Calculated properties

CaMgIn6 [P4/mmm] | r2SCAN | cell volume per atom 25.0 A^3/atom
CaRu2P2 [I4/mmm, no. 139] | r2SCAN | cell volume per atom 16.2 A^3/atom
Cs2HgS [P3m1] | r²SCAN+rVV10 | cell volume per atom 47.5 A^3/atom
γ-gallium(II) selenide [R3m, no. 160] | vdW-DF-cx | cell volume per atom 24.5 A^3/atom; vs lab value: GaSe (P63/mmc): volume 24.13 Å³/atom (diffraction)